First-principles data

1. YZr4Si3 [Cmcm, #63]: r2SCAN meta-GGA average volume per atom 20.2 Å³/atom
2. Ag8Ge [Cmcm]: r2SCAN+rVV10 average volume per atom 16.9 Å³/atom
3. Sr2O(O2) [C2/m]: r2SCAN+rVV10 average volume per atom 15.2 Å³/atom
4. Al2SeS [R3m, #160]: optB88-vdW average volume per atom 23.7 Å³/atom
5. CsInTi2O6 [P-1]: r2SCAN+rVV10 average volume per atom 15.2 Å³/atom
6. Y3BiO4Br4 [P4mm, #99]: r2SCAN meta-GGA average volume per atom 21.3 Å³/atom
7. NaNiSi [P4/nmm, #129]: r2SCAN+rVV10 average volume per atom 17.4 Å³/atom
8. ThRu2P2 [I4/mmm, #139]: r2SCAN+rVV10 average volume per atom 16.7 Å³/atom
9. chalcopyrite CdGeAs2 [I-42d]: HSE06+D3 average volume per atom 24.2 Å³/atom
10. Pb5Zn2F14 [P-1, #2]: r2SCAN meta-GGA average volume per atom 15.0 Å³/atom
11. Ba3BiAlO3 [P21/m, #11]: r2SCAN+rVV10 average volume per atom 25.5 Å³/atom
12. CsZnScTe3 [Cmcm, #63]: r2SCAN+rVV10 average volume per atom 33.4 Å³/atom
13. AgTi2TaS6 [R-3]: r2SCAN+rVV10 average volume per atom 19.3 Å³/atom
14. ZrRhP [Pnma, #62]: r2SCAN meta-GGA average volume per atom 15.3 Å³/atom
15. Ho2IrPt [P4/mmm, #123]: DFT (PBEsol) average volume per atom 19.5 Å³/atom
16. chalcopyrite ZnSiP2 [I-42d]: HSE06+D3 average volume per atom 18.4 Å³/atom
17. marcasite-type RuP2 [Pnnm]: r2SCAN meta-GGA average volume per atom 14.6 Å³/atom [measured: volume = 14.42 Å³/atom (diffraction)]
18. TiNb4NiSn2 [I4/mcm, #140]: r2SCAN meta-GGA average volume per atom 17.7 Å³/atom
19. Ca5ZnO6 [C2/m, #12]: r2SCAN meta-GGA average volume per atom 13.1 Å³/atom
20. Cs2Ru3Rh3P5 [Imm2, #44]: r2SCAN+rVV10 average volume per atom 20.2 Å³/atom
21. TlBaOBr [C2/m]: rev-vdW-DF2 average volume per atom 31.3 Å³/atom
22. Ni3Sn-type ZrNi3: r2SCAN meta-GGA average volume per atom 12.8 Å³/atom [measured: volume = 13.13 Å³/atom (diffraction)]
23. YBiO2Br2 [Pmma, #51]: DFT (PBEsol) average volume per atom 20.7 Å³/atom
24. ZnTh2N2 [I4/mmm, #139]: r2SCAN meta-GGA average volume per atom 21.3 Å³/atom
25. SrNiSn2 [Cmcm, #63]: DFT (PBE) average volume per atom 25.0 Å³/atom
26. rhombohedral LaAlO3 [R-3c, #167]: r2SCAN meta-GGA average volume per atom 10.9 Å³/atom [measured: volume = 10.85 Å³/atom (diffraction)]
27. NbAs2 [C2/m, #12]: r2SCAN+rVV10 average volume per atom 18.0 Å³/atom [measured: volume = 18.01 Å³/atom (295 K, diffraction)]
28. CuZr4S8 [R-3m], no spin: r2SCAN meta-GGA average volume per atom 21.5 Å³/atom
29. cubic inverse perovskite Ca3GeO: r2SCAN meta-GGA average volume per atom 20.8 Å³/atom [measured: volume = 21.14 Å³/atom (diffraction)]
30. La2C2Te [C2/m, #12]: r2SCAN meta-GGA average volume per atom 23.8 Å³/atom
31. CsIr2As2 [I4/mmm]: r2SCAN meta-GGA average volume per atom 24.1 Å³/atom
32. La3Ni2IrAl3 [P-62m, #189]: r2SCAN meta-GGA average volume per atom 20.5 Å³/atom